We ran DFT (r2SCAN) on intermetallic CrPt4Ga2 in P2/m and found that its volume is 14.8 Å³ per atom.
We ran DFT (r2SCAN) on PtP2O6 in C2/c and found that its volume is 13.9 Å³ per atom.
When intermetallic Ni9Pt in P4/mmm is calculated with DFT (r2SCAN), the volume is 11.1 Å³ per atom.
When the titanium sulfide Ti13S24 in P-1 is calculated with DFT (r2SCAN), the volume is 19.3 Å³ per atom.
We ran DFT (r2SCAN) on Be8BCl3F16 in Pmm2 and found that its volume is 19.0 Å³ per atom.
We ran DFT (r2SCAN) on Sc2HfCO2 in P63/mmc and found that its volume is 11.8 Å³ per atom.
When the cesium niobium oxide Cs5Nb12O32 in C2/m is calculated with DFT (r2SCAN), the volume is 17.1 Å³ per atom.
When Sr2MgCdAs2Se in P63mc is calculated with DFT (r2SCAN), the volume is 27.1 Å³ per atom.
We ran DFT (r2SCAN) on the cesium lithium titanium boride CsLi6Ti12B32 in P6/mmm and found that its volume is 10.1 Å³ per atom.
When CaMgAl2Si2N6 in Pc is calculated with DFT (r2SCAN), the volume is 11.1 Å³ per atom.
When BeAl2O4 (Pnma) is measured, the volume is 8.12 Å³/atom (298 K, diffraction). When beryllium aluminium oxide (BeAl2O4) in Fd-3m is calculated with DFT (r2SCAN), the volume is 8.1 Å³ per atom.
We ran DFT (r2SCAN) on the lithium calcium erbium oxide LiCa3ErO5 in Cc and found that its volume is 13.1 Å³ per atom.
As measured, Si3N4 (P63/m) has a volume of 10.39 Å³/atom (150 K, diffraction). When trisilicon tetranitride (Si3N4) in R3 is calculated with DFT (r2SCAN), the volume is 11.0 Å³ per atom.
When La3AsTe3 in P213 is calculated with DFT (r2SCAN), the volume is 31.4 Å³ per atom.
When InSbO2S in Pnma is calculated with HSE06+D3, the volume is 15.9 Å³ per atom.
We ran DFT (r2SCAN) on Li2BiSbO6 in Pnn2 and found that its volume is 11.5 Å³ per atom.
We ran DFT (r2SCAN) on Mo2SeS3 in Pnma and found that its volume is 19.7 Å³ per atom.
We ran r2SCAN+D4 on BiAl2O3F3 in Pnma and found that its volume is 11.4 Å³ per atom.
When Cu2InAlSe3S in P1 is calculated with r2SCAN+rVV10, the volume is 21.9 Å³ per atom.
We ran hybrid DFT (HSE06) on Zr25O30SeS19 in C2 and found that its volume is 13.2 Å³ per atom.
When the thallium palladium oxide TlPd3O4 in Fm-3m is calculated with DFT (r2SCAN), the volume is 13.9 Å³ per atom.
We ran DFT (r2SCAN) on MgTi(BO3)2 in R-3 and found that its volume is 9.1 Å³ per atom.
When the tantalum niobium telluride Ta6Nb7Te26 in R-3c is calculated with r2SCAN+D4, the volume is 29.1 Å³ per atom.
When Mg2In12Sn10PTe23 in Imm2 is calculated with r2SCAN+rVV10, the volume is 29.8 Å³ per atom.